According to DD-r²SCANH with spin-orbit coupling, CFHgKO3 (P-6, No. 174) has a lowest direct band-to-band transition energy minus band gap in DD-r2SCANH of 1.19 eV. At the r²SCAN+rVV10 level, CLi2Ni (P6/mmm, No. 191) shows a transport spin polarisation P_t (negative for minority spin) of 0.0 %, an rms Fermi velocity of 7.22 10⁵ m/s, a minimum plasma frequency over all directions of 2.45 eV, a resistivity × mean free path (ρλ) of 12.0 10⁻¹⁶ Ω m², a minimum ρλ over the transport axes of 4.6 10⁻¹⁶ Ω m² and a resistivity scaling figure of merit ρ_0 × λ (worst axis) of 58.1 10⁻¹⁶ Ω m². At the r2SCAN meta-GGA level, NaLi2PdPt2 (P4/mmm) shows a volume per atom of 14.7 Å³ per atom. According to r2SCAN meta-GGA, argutite (GeO2) has a r2SCAN electronic dielectric constant of 4.05. In the lab, it shows an electronic permittivity of 4.4 (along c). According to r2SCAN meta-GGA, BeNa2P2Rb2 (R-3m, No. 166) has a density of 2.27 g/cm3, a formation energy with respect to competing phases of 51 meV per atom and an atomisation energy per atom of 2.49 eV atom⁻¹. At the r²SCAN+rVV10 level, Tl2(IO3)I (C2/m) shows a volume per atom of 23.7 Å³ per atom. At the r2SCAN meta-GGA level, BaIn4P (Cmcm, No. 63) shows a volume per atom of 29.9 Å³ per atom. At the r2SCAN meta-GGA level, RbLiTiO3 (Cmcm) shows an average electron effective mass of 2.13 m_0.